Simulation summary

- S in P3$_2$21, #154: HSE06+D3 V/N 26.8 Å³ per atom; vs observed: S (Fddd): volume = 25.32 Å³/atom (diffraction)
- MgTl2SeSTe2 in P1: PBEsol V/N 31.2 Å³ per atom
- antifluorite Mg$_2$Ge: r²SCANh V/N 21.3 Å³ per atom
- CdPb$_3$Se$_3$Te in R3m, #160: HISS V/N 32.4 Å³ per atom
- WInO$_4$ in P2$_1$/c, #14, -3.6% axial strain in the [100] direction: SevenNet-0 (machine-learned potential) V/N 12.6 Å³ per atom
- Mg$_3$V$_2$O$_8$ in Cmce, #64, +0.5% (100) biaxial strain: PBEsol V/N 11.1 Å³ per atom
- SrN3I in P21/m: r2SCAN V/N 20.7 Å³ per atom
- Be$_2$CdZn$_2$Te$_5$ in I$\bar{4}$m2, #119: HSEsol V/N 26.5 Å³ per atom